DFT results

Experiment gives FeB (Pnma) a saturation moment per atom of 0.56 μB (extrapolated to 0 K). At the HSE06 level, B27 iron monoboride shows a net magnetic moment of 1.44 μB/atom.
At the HSE06+D3 level, CaTe2O5 in #14 shows a theoretical band gap of 4.63 eV.
In the lab, Sm2O3 (C2/m) shows a = 14.16, b = 3.621, c = 8.84 Å (powder X-ray diffraction, on the paper's own axes). At the LAK level, B-type samarium(III) oxide shows a lattice constant a of 14.454 Å, a lattice constant b of 3.642 Å, a lattice constant c of 8.944 Å and a cell angle β of 100.22 degrees.
According to B3LYP, Cs2AgVS4 in #70 (r2SCAN+rVV10 optimized structure) has a theoretical band gap of 2.78 eV.